Calculated properties

Compound  Space group  System  Functional  Remark  Result  observed
Ge₅Si₇  P3m1, trigonal  Ge_Si[0] center (site 4 of 7), calculated in a cell of 48 atoms  GFN1-xTB (tight binding)  -  theoretical largest eigenvalue gap in the neighborhood of the Fermi level 0.349 eV; theoretical energy gap between occupied and unoccupied states 0.349 eV  -
ordered Hf₀.₂₅Zr₀.₇₅O₂  Pmm2, orthorhombic  -  HSE06@PBE  -  theoretical largest eigenvalue gap in the neighborhood of the Fermi level 6.171 eV; theoretical energy gap between occupied and unoccupied states 6.171 eV  -
defect chalcopyrite ZnIn₂Se₄  -  (001) biaxial strain, ε∥ = +0.75%  HSE06@PBE  -  theoretical largest eigenvalue gap in the neighborhood of the Fermi level 1.804 eV; theoretical energy gap between occupied and unoccupied states 1.804 eV  unstrained ZnIn2Se4 (defect chalcopyrite, I-4): band gap 1.82 eV (298 K)
ordered Hf₀.₅Zr₀.₅O₂  P-42₁m, tetragonal  V_Hf[0] center, calculated in a cell of 24 atoms  hybrid DFT (HSE06)  -  theoretical largest eigenvalue gap in the neighborhood of the Fermi level 3.035 eV; theoretical energy gap between occupied and unoccupied states 1.365 eV; total spin magnetic moment of the cell 4 Bohr magnetons; maximum local spin moment 0.914 Bohr magnetons  -
SnSi₅C₆  P3m1, trigonal  N_C center (site 1 of 6), 1/18 substitution  GFN1-xTB (tight binding)  -  theoretical largest eigenvalue gap in the neighborhood of the Fermi level 1.767 eV; theoretical energy gap between occupied and unoccupied states 0.000 eV  -
ordered Mg₀.₅Zn₀.₅GeO₃  Pmc2₁, orthorhombic  Mg_Zn[0] center, calculated in a cell of 40 atoms  HSE06@PBE  -  theoretical largest eigenvalue gap in the neighborhood of the Fermi level 3.889 eV; theoretical energy gap between occupied and unoccupied states 3.889 eV  -
monoclinic HfO₂  P2₁/c, monoclinic  -  HSE06@PBE  -  theoretical largest eigenvalue gap in the neighborhood of the Fermi level 5.858 eV; theoretical energy gap between occupied and unoccupied states 5.858 eV  band gap 5.7 eV (monoclinic)
ordered Ge₀.₄Si₀.₆  P-1, triclinic  Al_Si center (next to 3 Ge and 1 Si), 1/18 substitution  DFT (r2SCAN)  -  theoretical largest eigenvalue gap in the neighborhood of the Fermi level 0.546 eV; theoretical energy gap between occupied and unoccupied states 0.000 eV  -
ordered Cd₀.₂₅Zn₀.₇₅O  P3m1, trigonal  Zn_Cd[0] center, calculated in a cell of 32 atoms  HSE06@PBE  -  theoretical largest eigenvalue gap in the neighborhood of the Fermi level 1.960 eV; theoretical energy gap between occupied and unoccupied states 1.960 eV  Cd0.25Zn0.75O (alloy, P63mc): band gap 2.46 eV (film, near-band-edge luminescence)
HfTi₂VO₈  P2/m, monoclinic  Vac_O[0] center (next to 2 Ti and 1 V), calculated in a cell of 24 atoms  DFT (r2SCAN)  -  theoretical largest eigenvalue gap in the neighborhood of the Fermi level 1.571 eV; theoretical energy gap between occupied and unoccupied states 0.000 eV  -
Mg₂CdO₃  C2/m, monoclinic  -  r2SCAN+D4  -  theoretical largest eigenvalue gap in the neighborhood of the Fermi level 2.624 eV; theoretical energy gap between occupied and unoccupied states 2.624 eV  -
GeSi₂N₄  P2₁/m, monoclinic  -  DFT (PBE)  -  theoretical largest eigenvalue gap in the neighborhood of the Fermi level 3.607 eV; theoretical energy gap between occupied and unoccupied states 3.607 eV  -
ordered ZrSnS₃.₅Se₀.₅  P3m1, trigonal  -  r2SCAN+rVV10  -  theoretical largest eigenvalue gap in the neighborhood of the Fermi level 0.761 eV; theoretical energy gap between occupied and unoccupied states 0.761 eV  -
MgZnO2  Pmc21  -  WC  -  theoretical largest eigenvalue gap in the neighborhood of the Fermi level 2.024 eV; theoretical energy gap between occupied and unoccupied states 2.024 eV  Mg0.5Zn0.5O (alloy): band gap 4.5 eV (film, metastable solid solution)
GeBi₄Te₇  P-3m1, trigonal  V_Te[0] center (site 4 of 4), calculated in a cell of 36 atoms  DFT (LDA)  -  theoretical largest eigenvalue gap in the neighborhood of the Fermi level 0.329 eV; theoretical energy gap between occupied and unoccupied states 0.329 eV  undoped GeBi4Te7 (layered, alternating Bi2Te3 quintuple and GeBi2Te4 septuple layers, PbBi4Te7 type, P-3m1): band gap 0.17 eV (single crystal, 23 K, ARPES)
ordered Ga₀.₅Al₀.₅P₀.₂₅As₀.₇₅  P1, triclinic  -  HSE06@PBE  -  theoretical largest eigenvalue gap in the neighborhood of the Fermi level 1.876 eV; theoretical energy gap between occupied and unoccupied states 1.876 eV  -
ordered AlAs₀.₅Sb₀.₅  P3m1, trigonal  -  DFT (PBE)  -  theoretical largest eigenvalue gap in the neighborhood of the Fermi level 0.237 eV; theoretical energy gap between occupied and unoccupied states 0.237 eV  -
β-Ge₃N₄  P6₃/m, hexagonal  C_N center (site 2 of 2), dopant: C, 12.5%  PBE0  doubtful  theoretical largest eigenvalue gap in the neighborhood of the Fermi level 0.900 eV; total spin magnetic moment of the cell 0.200 Bohr magnetons; maximum local spin moment 0.100 Bohr magnetons  -
ordered Ge₀.₁₂₅Si₀.₈₇₅  Amm2, orthorhombic  -  DFT (PBE)  -  theoretical largest eigenvalue gap in the neighborhood of the Fermi level 0.502 eV; theoretical energy gap between occupied and unoccupied states 0.502 eV  -
Ga₅AlP₆  Cm, monoclinic  Si_Ga center (site 3 of 3), dopant: Si, 20%  DFT (PBE)  -  theoretical largest eigenvalue gap in the neighborhood of the Fermi level 1.393 eV; theoretical energy gap between occupied and unoccupied states 0.000 eV  -
ordered Al₁.₅In₀.₅O₃  R3, rhombohedral  V_O[0] center (4-fold site), calculated in a cell of 40 atoms  PBE0@PBE  -  theoretical largest eigenvalue gap in the neighborhood of the Fermi level 4.513 eV; theoretical energy gap between occupied and unoccupied states 4.513 eV  -
ordered Si₀.₅Ge₀.₅O₂  Cmmm, orthorhombic  Ag_Ge center, biaxial ε∥ = -2.25% on (001) ≡ {001}_tet, doping level 1/4  PBE0  doubtful: a missing or small moment may come from starting with too little spin, or none  theoretical largest eigenvalue gap in the neighborhood of the Fermi level 2.561 eV; theoretical energy gap between occupied and unoccupied states 0.000 eV; total spin magnetic moment of the cell 0.000 Bohr magnetons; maximum local spin moment 0.000 Bohr magnetons  -
ordered In₀.₂₅Ga₀.₇₅Se₀.₇₅S₀.₂₅  P3m1, trigonal  Cl_Se center (site 3 of 3), dopant: Cl, 8.33%  DFT (LDA)  -  theoretical largest eigenvalue gap in the neighborhood of the Fermi level 0.451 eV; theoretical energy gap between occupied and unoccupied states 0.000 eV  -
AlInO3  P63/mmc  -  DFT (PBE)  -  theoretical largest eigenvalue gap in the neighborhood of the Fermi level 2.386 eV; theoretical energy gap between occupied and unoccupied states 2.386 eV  -